Simulation summary

Formula  Space group  Functional  Cell volume per atom [Å³ per atom]  experimental value
ZnCo2O4 (zinc cobaltite)  Fd-3m  revTPSS  9  -
pyrite-type NiS2  Pa-3  HSEsol  15  volume 15.24 Å³/atom (135 K, diffraction)
monoclinic potassium lutetium double tungstate  -  PBE+D3  13  volume 12.85 Å³/atom (293 K, diffraction)
Er2CdS4  Fd-3m  rVV10  25  volume 24.42 Å³/atom (diffraction)